Computed values

Within MS-B86bl, pentaerythritol (C$_5$H$_{12}$O$_4$) (remark: doubtful) is found to have a hole mass (harmonic mean over directions) of 3.715 m_e.

Mg4WTe3O16 (C2) (-3% biaxial strain in the (001) plane) was studied in r2SCAN meta-GGA, where its hole mass (harmonic mean over directions) equals 4.835 m_e, its energy relative to the unstrained cell equals 19.57 meV/atom and its mean in-plane stress, positive in tension equals -9.706 GPa.

Ag$_6$AsPO$_8$ (R3) (-1.5% (10$\bar{1}$0) biaxial strain) was studied in DFT (PBEsol) (remark: doubtful), where its hole mass (harmonic mean over directions) equals 2.586 m_e.

Within r2SCAN meta-GGA, SrCu$_2$GeTe$_4$ (I$\bar{4}$2m) (remark: doubtful: it relaxed to a cell whose proportions differ from the given one's by over 8%) is found to have a hole mass (harmonic mean over directions) of 0.602 m_e.

Within DFT (PBEsol), IrAuS$_4$ (P2/m) (+2.25% (001) biaxial strain) is found to have a hole mass (harmonic mean over directions) of 0.687 m_e, an energy relative to the unstrained cell of 11.20 meV/atom and a mean in-plane stress, positive in tension of 4.207 GPa.

MgCu$_2$SiSSe$_3$ (Cm) was studied in WC, where its hole mass (harmonic mean over directions) equals 0.442 m_e.

wurtzite ZnS (P6$_3$mc) (-3% (11$\bar{2}$0) biaxial strain) was studied in DFT (PBEsol), where its hole mass (harmonic mean over directions) equals 0.483 m_e, its energy relative to the unstrained cell equals 15.73 meV/atom and its mean in-plane stress, positive in tension equals -4.087 GPa. As measured, unstrained ZnS (P63mc) has a hole mass of 1.4 m_e (along c, top).

ordered CsAl$_{0.5}$Ga$_{0.5}$C$_2$O$_6$ (P$\bar{1}$) was studied in r2SCAN meta-GGA (remark: doubtful), where its hole mass (harmonic mean over directions) equals 4.845 m_e.